DFT results

compound & symmetry & case & functional & remark & result & lab value \\
\hline
GaLuO3 & C2/m & - & GGA-PBEsol & - & theoretical band gap 2.65 eV & - \\
GeS & - & two-dimensional (2D) nanosheet, isotropic in-plane strain of +1% & SevenNet-0 (machine-learned potential) & - & lowest optical phonon at the zone centre (negative if imaginary) 58.80 cm⁻¹ & - \\
tetragonal Al₂GaP₃ & I4̄m2 & - & GGA-PBEsol & - & lowest optical phonon at the zone centre (negative if imaginary) 106.8 cm⁻¹; mean electronic relative permittivity 9.046; long-wavelength refractive index (mean over directions) 3.008 & - \\
tetragonal NbBiSr₂O₆ & P4/mmm & - & GGA-PBE & - & volume 15.6 Å³ per atom & - \\
monoclinic ordered CoNiGe₀.₅Si₁.₅ & Pm & - & PET-OMat-S (machine-learned potential) & - & shear modulus (Hill average) 68.37 GPa; Young's modulus (Hill average) 180.3 GPa; Poisson's ratio (Hill average) 0.319; longitudinal speed of sound in a polycrystal 6.247 km/s; transverse speed of sound in a polycrystal 3.221 km/s; elastic Debye temperature 464.5 K & - \\
orthorhombic Al₂InYN₄ & Pmm2 & - & DFT-LDA & - & theoretical band gap 1.01 eV & - \\
BaCuF4 & Cmc21 & +2% uniaxial strain along [100] & GGA-PBEsol & - & lattice constant a 4.433 Å; lattice constant b 13.86 Å; lattice constant c 5.526 Å; density 5.415 g/cm³; mean distance to the nearest neighbour 2.094 Å; shortest distance from Cu to its first shell of neighbours 1.911 Å & BaCuF4 (Cmc21): a = 4.476, b = 13.972, c = 5.551 Å (on the paper's own axes) \\
Ta & Im-3m & +4.5% biaxial strain in the (110) plane & PBEsol+SOC & - & density of states within about 0.2 eV of the Fermi level 1.511 states/eV per atom; mean Fermi velocity 5.255 10⁵ m/s & - \\
Zn4SSeTe2 & P3m1 & - & B3LYP & - & theoretical band gap 1.58 eV & - \\
tetragonal LiKO & I4/mmm & - & DFT-LDA & - & theoretical smallest direct gap 1.545 eV & - \\
orthorhombic Sn₂HfPb₃S₉ & Cmmm & - & PET-MAD-S 1.6 (machine-learned potential) & - & volume 25.2 Å³ per atom & - \\
HfSnS4 & I-4 & - & MACE-MPA-0 (machine-learned potential) & without LO-TO splitting & highest zone-center phonon frequency 378 cm⁻¹ & - \\